DFT results

With DFT-PBEsol, we obtain for tetragonal Au5Ag4(100) [I4/mmm, tetragonal] (8.6 Å thin film) a D(E) averaged from about 0.2 eV below to about 0.2 eV above E_F of 0.324 states/eV per atom.
Calculations on In at the Si position (4-fold site) in rhombohedral CoPdGe2Si2 [R3m, rhombohedral] (sublattice concentration 1/8) with DFT-PBEsol yield a D(E) averaged from about 0.4 eV below to about 0.4 eV above E_F of 0.311 states/eV per atom.
With DFT-r2SCAN, we obtain for tetragonal YAu2Ga2 [I4/mmm, tetragonal] a formation enthalpy of -0.65 eV/atom.
Calculations on orthorhombic Mg3Ag3Zn2(100) [Immm, orthorhombic] (8.3 Å thin film) with DFT-r2SCAN yield an average distance from each atom to its closest neighbor of 2.682 Å, a slab thickness between the outermost nuclei of 6.976 Å and a shortest interatomic contact of 2.580 Å.
With DFT-PBEsol, we obtain for the (100) surface of BeHgZn3Te5 [Imm2] (4.3 Å film) a CBM depth below vacuum of 3.29 eV.
Calculations on rhombohedral ScCu4P2 [R-3m, rhombohedral] with HSEsol yield a D(E) averaged from about 0.2 eV below to about 0.2 eV above E_F of 0.132 states/eV per atom.
With rVV10, we obtain for tetragonal TiTe [P4/nmm, tetragonal] an atomic volume of 23.5 Å3/atom. In experiments on TiTe (P63/mmc), the volume is 20.34 Å³/atom (diffraction).
Calculations on a sheet of Sb4SeTe5 [P2/m] (1 layer) with HSE06+D3(BJ) yield a CBM depth below vacuum of 4.25 eV.
Calculations on Sr2CoVO6 [Fm-3m] with SG4 yield a longitudinal sound velocity v_l (polycrystalline) of 7.487 km/s, a v_t (polycrystal) of 4.223 km/s and a θ_D from elastic constants of 634.4 K.
With DFT-r2SCAN, we obtain for orthorhombic Ag3Au3Cu [Imm2, orthorhombic] a D(E) averaged from about 0.4 eV below to about 0.4 eV above E_F of 0.255 states/eV per atom.
With HISS, we obtain for hexagonal TaMo2CN2(11-20) [P-6m2, hexagonal] (7.2 Å thin film) (remark: doubtful: it includes the strain energy of another functional's geometry) an E_surf of 3.38 J/m².
Calculations on orthorhombic ordered Fe3Ni4Al0.5Ga0.5 [Cmmm, orthorhombic] with HISS (remark: doubtful: it includes the strain energy of another functional's geometry) yield an excess enthalpy over a mechanical mixture of I4/mmm Fe3Ni4Ga and I4/mmm Fe3Ni4Al of -3.210 meV atom⁻¹.
Calculations on a neutral In monovacancy in orthorhombic In2SnMoO8 [Cmmm, orthorhombic] (24 atoms per supercell) with DFT-r2SCAN yield an average outward displacement of the defect's nearest neighbors of 0.124 Å and a largest displacement of a host atom of 0.646 Å.
Calculations on tetragonal Tl2MnCl2Br4(101) [I4/mmm, tetragonal] (22.8 Å thin film) with r2SCAN+rVV10 yield an E_vac − E_VBM of 6.80 eV.
With DFT-r2SCAN, we obtain for triclinic In2Ga2B4AsP7 [P1, triclinic] (remark: doubtful) an effective mass of electrons of 0.38 m₀.
With DFT-PBEsol, we obtain for orthorhombic Mg4La2PtCu [Amm2, orthorhombic] a cell parameter a of 8.186 Å, a b-axis lattice constant of 4.333 Å, a c of 10.25 Å, a D_calc of 5.791 g/cm3, an average distance from each atom to its closest neighbor of 2.819 Å and an average distance from La to its 13 nearest neighbors of 3.339 Å.